Formula & Symmetry & Case & measured & Theory & Remark & Result \\
\hline
ScNbO$_4$ & Cmmm & - & - & LAK & doubtful: it includes the strain energy of another functional's geometry & formation energy -3.30 eV atom⁻¹ \\
CaHfNi$_2$C$_2$ & P$\bar{4}$m2 & biaxial ε$_∥$ = -2%, (001) plane & - & DFT-PBE & doubtful & strain energy 14.39 meV/atom \\
Nb2O5 & P2/m & - & formation enthalpy -2.812 eV/atom (high-temperature form, 298 K) & DFT-PBEsol & - & formation energy -2.75 eV atom⁻¹ \\
Al3PAsSb & P3m1 & +2% uniaxial strain along [11-20] & - & PBE0 & - & theoretical smallest valence-to-conduction band gap at the same k-point 1.788 eV \\
MoSSe & - & sheet, -1% biaxial strain in its plane & - & rSCAN & - & valence band maximum below the vacuum level 5.82 eV \\
KLi6BiO6 & R-3m & - & - & DFT-PBE & - & average electron effective mass 0.50 m_e \\
MoO3 & Pna21 & +2.25% shear strain between [001] and [010] & - & DFT (LDA) & doubtful & hole effective mass (harmonic mean over directions) 3.374 m_e \\
ScInN$_2$ & P4/mmm & +1% uniaxial strain parallel to [001] & - & DFT (LDA) & - & strain energy 0.827 meV/atom; uniaxial stress (tension positive) 2.477 GPa \\
baddeleyite-type NbNO & P21/c & +1.5% biaxial strain in the (001) plane & - & DFT-PBE & doubtful & hole effective mass (harmonic mean over directions) 1.171 m_e \\
TaW$_2$MoSe$_8$ & P3m1 & - & - & PBE+D3(BJ) & - & a 3.317 Å; lattice constant c 25.42 Å; mass density 8.747 g/cm^3; ⟨d$_{NN}$⟩ 2.548 Å; minimum distance from Se to its nearest neighbors 2.535 Å; maximum first-shell bond length around selenium 2.574 Å \\
Na$_2$Ba$_3$Sr$_3$ & R3m & - & - & DFT-PBE & - & formation energy 0.06 eV atom⁻¹ \\
La$_2$FeGaO$_6$ & P4/mmm & - & - & DFT-r2SCAN & doubtful: it includes the strain energy of another functional's geometry & formation energy -2.77 eV atom⁻¹ \\
beta-Si3N4 & P63/m & at 16 GPa & - & non-SCC DFTB (tight binding) & - & lowest optical-branch frequency at the BZ center (negative for an imaginary mode) 106.9 cm^-1 \\
WGe & P$\bar{6}$m2 & - & - & RPBE & - & atomic volume 16.4 Å³ per atom \\
KEuPd$_5$Ag$_5$ & Cmm2 & - & - & DFT-r2SCAN & - & largest single-site spin moment (m$_{max}$) 6.786 μ_B \\
Mg$_3$Sb$_2$P$_4$ & P$\bar{4}$3m & biaxial ε$_∥$ = +2.4%, (001) plane & - & DFT-PBE & - & electronic density of states near the Fermi level (within about 0.2 eV) 0.212 states/eV per atom \\
α-Zn$_3$P$_2$ & - & biaxial ε$_∥$ = -1.6%, (001) plane & - & DFT-PBE & - & strain perpendicular to the (001) plane 1.446 % \\
Sn$_3$SiGe$_4$ & P3m1 & - & - & DFT-HSE06 & doubtful: the step to a band edge, which was taken from another method's bands, may not hold here & theoretical band gap 0.33 eV \\
Mn2PtNi5 & P4/mmm & - & - & BLYP & doubtful: it includes the strain energy of another functional's geometry & formation energy -0.13 eV atom⁻¹ \\
Nb$_3$WO$_8$ & C2/m & -1.5% uniaxial strain parallel to [010] & - & DFT-PBEsol & - & a 9.931 Å; cell length b 5.556 Å; lattice constant c 4.959 Å; mass density 7.167 g/cm^3; ⟨d$_{NN}$⟩ 1.998 Å; minimum distance from O to its nearest neighbors 1.961 Å \\
InGaN$_2$ & Cm & biaxial ε$_∥$ = -0.75%, (010) plane & - & DFT-PBEsol & - & atomic volume 13.2 Å³ per atom \\
GdV$_6$Pb$_2$Sn$_4$ & P6/mmm & - & - & PBE+U & - & largest single-site spin moment (m$_{max}$) 6.930 μ_B \\
Sn3PbGe4Si4 & Cm & -1% uniaxial strain along [010] & - & GFN1-xTB (tight binding) & - & atomic volume 26.4 Å³ per atom \\
rhombohedral LaAlO$_3$ & - & - & band gap 5.6 eV (single crystal, optical measurement) & PBE+D3(BJ) & - & theoretical smallest valence-to-conduction band gap at the same k-point 3.962 eV \\
GaAs & - & - & band gap 1.42 eV (298 K, direct) & WC & doubtful: the gap is so narrow that the bands may be crossed or inverted & theoretical band gap 0.09 eV \\
Sn2SiGe3 & P3m1 & - & - & DFT-PBEsol & - & electronic density of states near the Fermi level (within about 0.2 eV) 0.071 states/eV per atom \\
IrRhCo$_2$ & Cm & -2% uniaxial strain parallel to [010] & - & TPSS & - & total magnetic moment per atom 0.68 μ_B/atom \\
Ba$_2$SrTi$_3$O$_9$ & Cm & biaxial ε$_∥$ = -1%, (001) plane & - & DFT-PBEsol & - & theoretical smallest valence-to-conduction band gap at the same k-point 2.228 eV \\
TiPt$_2$NiSi$_4$ & Pm & - & - & PET-OMat-S (machine-learned potential) & - & modulus of rigidity (Hill average) 50.39 GPa; Young's modulus E in the Hill approximation 136.0 GPa \\
HfAgGa$_2$ & P4/mmm & biaxial ε$_∥$ = -3%, (001) plane & - & DFT-r2SCAN & - & strain perpendicular to the (001) plane 2.877 % \\
Pb2HfNbO6 & P4/mmm & (100)-plane biaxial strain: +2.25% & - & DFT-PBEsol & doubtful & electronic density of states near the Fermi level (within about 0.2 eV) 0.349 states/eV per atom \\
SnSe & Cmcm & -1.5% axial strain along [100] at fixed cross-section & - & rVV10 & - & average electron effective mass 0.23 m_e \\